Calculated properties

[DFT (r2SCAN)] rhombohedral LaYScAlO₆ in R3, biaxially strained by +0.8% in the (101̄0) plane: volume = 11.9 Å3/atom
[PBE+SOC] rhombohedral Cd₃Be₂S₅ in R3m: directional harmonic mean hole mass ⟨1/mh*⟩⁻¹ = 0.516 mₑ
[DFT-PBE] CdSnBr6, sheet, on the lattice of ZnSnBr6 (remark: doubtful): electron effective mass = 1.30 mₑ
[SevenNet-0+D3(BJ) (machine-learned potential)] monoclinic Sb₂S₃ in C2/m, -4.5% [100] uniaxial strain: volume = 22.8 Å3/atom; vs expt.: unstrained Sb2S3 (Pnma): volume = 24.16 Å³/atom (diffraction)
[DFT (LDA)] rhombohedral Cd₂Zn₃Te₅ in R3m: volume = 29.7 Å3/atom
[DFT (r2SCAN)] rhombohedral AgCoO₂ in R3̄m, +1.5% [0001] uniaxial strain (remark: without LO-TO splitting): top zone-centre optical mode = 648 1/cm
[r2SCAN+rVV10] tetragonal HgPbTe₂ in P4̄m2 (remark: doubtful: the gap is so narrow that the bands may be crossed or inverted): calculated E_gap = 0.12 eV
[SevenNet-l3i5+D3(BJ) (machine-learned potential)] rhombohedral Mg₃Zn₂O₅ in R3̄m, strained +3.38% in shear between [11̄00] and [112̄0]: strain energy Es = 3.187 meV atom⁻¹, stress in shear = 3.161 GPa
[DFT-PBEsol] TaMoIr3Co3 in Amm2, +1.5% biaxial strain in the (010) plane, other dimensions held: average nearest-neighbour interatomic distance = 2.582 Å, shortest center-to-vertex distance in the Co coordination polyhedron = 2.515 Å, first-shell Co bond distance (max.) = 2.854 Å
[DFT-PBEsol] trigonal ZrGeSi₂O₈ in P3m1: calculated direct gap Eg,dir = 4.358 eV
[DFT-PBEsol] orthorhombic MoRu₃ in Imm2, +0.75% [001] uniaxial strain: a-axis length = 2.711 Å, lattice constant b = 8.595 Å, lattice parameter c = 4.741 Å, ρ = 12.00 g/cm³, average nearest-neighbour interatomic distance = 2.645 Å, shortest center-to-vertex distance in the Ru coordination polyhedron = 2.642 Å
[MACE-MPA-0 (machine-learned potential)] Y2CoAgBi2 in R3m, +2% biaxial strain in the (0001) plane: volume = 25.3 Å3/atom